Mo2Ta (P-3m1); EAM (force field); B_0 245 GPa
Nb5HfN6 (P-6m2), in the HfZr5N6 lattice; optB88-vdW; DOS within ~0.4 eV of E_F 0.350 states/eV per atom
monoclinic InSe; r2SCAN+D3(BJ)-ATM (remark: doubtful: it relaxed to a cell whose proportions differ from the given one's by over 8%); polycrystalline shear modulus in the Voigt-Reuss-Hill approximation 16.82 GPa; VRH-averaged elastic modulus E 41.92 GPa; energy per atom referenced to the R3m structure 21.06 meV atom⁻¹; VRH Poisson's ratio 0.246
ZnPbSe2 (P3m1), under an applied pressure of 1 GPa; PBE0@PBE; calculated electronic band gap 1.8 eV
gamma-Mg2SiO4, under uniaxial strain of -1% in the [001] direction; HSE06@PBE; calculated minimum direct band gap 6.996 eV [expt.: unstrained Mg2SiO4 (Pnma): optical gap 8.4 eV (optical absorption and reflectivity)]
B2 FeTi; DFT (r2SCAN); atomic volume 13 A^3/atom [expt.: volume 13.18 Å³/atom (diffraction)]
Zn2MgO3 (Imm2), under an applied pressure of 10 GPa; DFT (r2SCAN); electron band mass 0.28 m0
Hf2CaPbO6 (P4/mmm); WC; directionally averaged hole effective mass (harmonic mean) 0.514 m0